With MACE-MPA-0 (machine-learned potential), we obtain for ordered GeS$_{0.4}$Se$_{0.6}$ (C2/m) an energy of formation of -0.21 eV per atom.

Calculations on rock-salt MgSe (Fm-3m) with r2SCAN yield an energy of formation of -1.46 eV per atom. As measured, it has a formation enthalpy of -293 kJ/mol (powder, tabulated experimental enthalpy).

With RPBE, we obtain for ordered W$_{0.5}$Mo$_{0.5}$O$_{2}$ (Cm) (remark: doubtful: it includes the strain energy of another functional's geometry) an energy of formation of -1.74 eV per atom.

With MACE-MPA-0 (machine-learned potential), we obtain for neodymium hexaboride (Pm$\bar{3}$m) an energy of formation of -0.49 eV per atom. As measured, it has a formation enthalpy of -327 kJ/mol (at 298 K).